Mg2 Si1 (space group Fm-3m), +1% biaxial strain in the (111) plane
functional: HSE06
computed smallest direct gap: 2.444 eV
experiment: unstrained Mg2 Si1 (Fm-3m): smallest direct gap 2.17 eV (roughly, at 77 K, by reflectivity)

Al2 In1 N3 Ti6 (space group C2/m)
functional: PBEsol
bulk modulus: 158 GPa

Al5PN2Sb2 (space group Imm2)
functional: PBEsol
formation energy: -0.4 eV per atom

Ba1 Co2 Ga2 Sn4 Sr1 (space group Amm2)
functional: PET-OMat-S (machine-learned potential)
shear modulus (Hill average): 27.27 GPa
Young's modulus (Hill average): 70.51 GPa
Poisson's ratio (Hill average): 0.293
longitudinal speed of sound in a polycrystal: 3.744 km/s
transverse speed of sound in a polycrystal: 2.026 km/s
elastic Debye temperature: 233.6 K

VMo (space group P4/nmm)
functional: PBEsol
bulk modulus: 239 GPa

NiPSe3 (space group C2/m)
functional: optB86b-vdW
remark: not the ground state
density of states within about 0.2 eV of the Fermi level: 0.637 states/eV per atom
spin polarisation near the Fermi level: 3.37 %
largest spin moment on one atom: 0.892 μB

Ag2 Mg1 S4 Sn1 (space group P-42m)
functional: HSE06
formation energy: -0.6 eV per atom

Ni1 Si1 (space group Pmmn), +2.25% shear strain between [001] and [010]
functional: WC
density of states within about 0.2 eV of the Fermi level: 0.279 states/eV per atom
mean Fermi velocity: 5.767 10⁵ m/s